Calculated properties

purple gold (AuAl2)
functional: SevenNet-l3i5 (machine-learned potential)
formation energy: -0.44 eV atom⁻¹
measured: formation enthalpy -30.2 kcal/mol (298 K)

InGa2AsPSb (Pmm2), 1:1 superlattice
functional: r²SCAN
mean nearest-neighbour (NN) distance of phosphorus for a coordination number of 4: 2.458 Å

β-cristobalite-type GeO2 (I-42d)
functional: HSE
remark: doubtful: two programs disagree under PBEsol
directionally averaged hole effective mass (harmonic mean): 2.749 m_e

HfZrRh2Pd2Ag2 (Pmmm), 1 + 1 superlattice
functional: SOGGA
formation energy: -0.61 eV atom⁻¹

PbFCl-type LaSeF
functional: HSE
crystal density: 6.396 g/cm³
average distance from each atom to its closest neighbor: 2.758 Å
a-axis lattice constant: 4.134 Å
lattice constant c: 7.195 Å
mean nearest-neighbour (NN) distance of selenium for a coordination number of 13: 3.303 Å
measured: a = 4.138, c = 7.152 Å (X-ray diffraction)

Cr2Ga (I4/mmm)
functional: rSCAN
electronic DOS in a window of about ±0.4 eV centered on the Fermi energy: 0.737 states/eV per atom

InBAl4P2Sb4 (Pmm2), 2:2 superlattice
functional: HSE
remark: doubtful: it includes the strain energy of another functional's geometry
formation energy: -0.13 eV atom⁻¹

Li4SiGeTe6 (Pmm2), 1:1 superlattice
functional: HSE
crystal density: 4.160 g/cm³
average distance from each atom to its closest neighbor: 2.591 Å
a-axis lattice constant: 4.223 Å
unit cell dimension b: 13.11 Å
lattice constant c: 6.449 Å
mean nearest-neighbour (NN) distance of silicon for a coordination number of 4: 2.553 Å

Sc2GaS (P63/mmc)
functional: v2-sregTM
electronic DOS in a window of about ±0.4 eV centered on the Fermi energy: 0.524 states/eV per atom

Pb2Mg2Sn2Te3Se3 (Pm), 1:1 superlattice
functional: rMS-RPBEl
remark: doubtful: the gap is so narrow that the bands may be inverted
directionally averaged hole effective mass (harmonic mean): 0.379 m_e

chalcopyrite MgSiAs2 (I-42d)
functional: r2SCAN+D4
formation energy: -0.42 eV atom⁻¹

TaVSi4 (P4/nmm), 2 + 2 superlattice
functional: MACE-MPA-0 (machine-learned potential)
mean atomic volume: 13.6 Å3/atom